Simulation summary

Fe2Co3Pt3 (P4mm) (under uniaxial strain of -1% in the [100] direction) was studied in PET-OMat-S (machine-learned potential), where its volume per atom equals 13 Å3/atom.

α-silicon nitride was studied in SevenNet-0 (machine-learned potential), where its volume per atom equals 11 Å3/atom. In experiments on it, the volume is 10.49 Å³/atom (diffraction).

CsSb2Se6 (Fd-3m) was studied in DFT (PBE), where its volume per atom equals 35 Å3/atom.

hcp rhodium metal (under uniaxial strain of -1% in the [0001] direction) was studied in DFT (PBE), where its volume per atom equals 14 Å3/atom. In the lab, unstrained Rh (Fm-3m) shows a volume of 13.75 Å³/atom (diffraction).

WMoS3Se (P3m1) (-1.5% (0001) biaxial strain) was studied in MACE-MPA-0+D3(BJ) (machine-learned potential), where its volume per atom equals 18 Å3/atom.

Within DFT (PBEsol), TaRuIrCo (Pmmm) (under uniaxial strain of -1.6% in the [100] direction) is found to have a volume per atom of 14 Å3/atom.

PdAu (R-3m) (+2.25% (10-10) biaxial strain) was studied in EAM (force field), where its volume per atom equals 16 Å3/atom.

Within PW91, zincblende zinc oxide is found to have a volume per atom of 12 Å3/atom. As measured, ZnO (P63mc) has a volume of 11.90 Å³/atom (293 K, diffraction).

Within r2SCAN meta-GGA, CoNi3Ge2Si2 (Pm) is found to have a volume per atom of 12 Å3/atom.

ScMg2Se3F (P-6m2) (+1.5% (0001) biaxial strain) was studied in CHGNet 0.3.0 (machine-learned potential), where its volume per atom equals 19 Å3/atom.

Within PBEsol+D3(BJ), wurtzite boron nitride (under uniaxial strain of +3% in the [0001] direction) is found to have a volume per atom of 6 Å3/atom. As measured, unstrained BN (F-43m) has a volume of 5.91 Å³/atom (diffraction).

Within PET-OMat-S (machine-learned potential), Ta2Nb2CN3 (P3m1) (+1% (0001) biaxial strain) is found to have a volume per atom of 11 Å3/atom.

Al3Ni (Pm-3m) was studied in SevenNet-0 (machine-learned potential), where its volume per atom equals 14 Å3/atom.

Within DFT-LDA, Cd2SeTe (P3m1) is found to have a volume per atom of 30 Å3/atom.

Bi2SeTe2 (R-3m) was studied in vdW-DF-cx, where its volume per atom equals 33 Å3/atom.

CuScSiO4 (I212121) (at 3 GPa) was studied in MACE-MPA-0 (machine-learned potential), where its volume per atom equals 12 Å3/atom.

Within PET-MAD-S 1.6 (machine-learned potential), MgZn3O4 (P3m1) is found to have a volume per atom of 12 Å3/atom.

Li4AgCl5 (R-3m) was studied in DFT (PBE), where its volume per atom equals 18 Å3/atom.

Within DFT (PBE), TaNbCN (P-6) (-1% uniaxial strain along [0001]) is found to have a volume per atom of 12 Å3/atom.

Within DFT (PBEsol), Cu2ZnSnSe4 (I-42m) (-1.5% biaxial strain in the (100) plane) is found to have a volume per atom of 22 Å3/atom. In the lab, unstrained Cu2ZnSnSe4 (I-42m) shows a volume of 22.93 Å³/atom (diffraction).

LiBiSeTe (Pmn2_1) (under uniaxial strain of +1% in the [001] direction) was studied in DFT (PBEsol), where its volume per atom equals 27 Å3/atom.

Ta2NbVO10 (Pm) was studied in PET-OMat-S (machine-learned potential), where its volume per atom equals 14 Å3/atom.

Sn2CSi (P-4m2) was studied in DFT-LDA, where its volume per atom equals 20 Å3/atom.

Within DFT (PBEsol), TiNF (F-43m) is found to have a volume per atom of 10 Å3/atom.

Ni (nickel) was studied in r2SCAN meta-GGA, where its volume per atom equals 11 Å3/atom. As measured, it has a volume of 10.94 Å³/atom (diffraction).

Fe2Mn2O7 (Fdd2) was studied in PBE+U, where its volume per atom equals 13 Å3/atom.

PtRu2Ni (P-6m2) was studied in DFT (PBE), where its volume per atom equals 14 Å3/atom.

Within DFT (PBEsol), Tl3VSe4 (I-43m) (-1.5% (001) biaxial strain) is found to have a volume per atom of 27 Å3/atom.

Within PET-OMAD-S (machine-learned potential), RhCuAl4 (I422) (under uniaxial strain of +1% in the [001] direction) is found to have a volume per atom of 15 Å3/atom.

Within DFT (PBE), GaAlAsSb (R3m) (under uniaxial strain of +1.5% in the [0001] direction) is found to have a volume per atom of 27 Å3/atom.

SnSiGe2 (R3m) (+2% biaxial strain in the (0001) plane) was studied in GFN1-xTB (tight binding), where its volume per atom equals 26 Å3/atom.

TiMoC (P3m1) was studied in optB88-vdW, where its volume per atom equals 13 Å3/atom.